## wulfenite (PbMoO4) (I41/a)
r2SCAN+rVV10 results
formation energy: -2.00 eV/atom
experiment: formation enthalpy -1.819 eV/atom (298 K, Kubaschewski's thermochemical tables)

## ordered CsMg0.5Zn0.5F3 (Fm-3m)
PBEsol results
formation energy: -2.86 eV/atom

## L10 NiFe (P4/mmm)
PBEsol results
formation energy: -0.05 eV/atom

## SnSi5 (I-4m2)
PBEsol results
formation energy: 0.09 eV/atom

## ordered Ta0.5Nb0.5MoS4, sheet
SevenNet-0 (machine-learned potential) results
formation energy: -0.97 eV/atom

## Ni6Sn2BiSb (Pmm2)
revPBE results
remark: doubtful: it includes the strain energy of another functional's geometry
formation energy: -0.04 eV/atom

## galena (PbS) (Fm-3m)
RPBE results
remark: doubtful: it includes the strain energy of another functional's geometry
formation energy: -0.47 eV/atom
experiment: formation enthalpy -100.4 kJ/mol (298 K)

## InTe (P-6m2)
PBE+D3(BJ) results
formation energy: -0.27 eV/atom
experiment: InTe (I4/mcm): formation enthalpy -17.2 kcal/mol (298 K)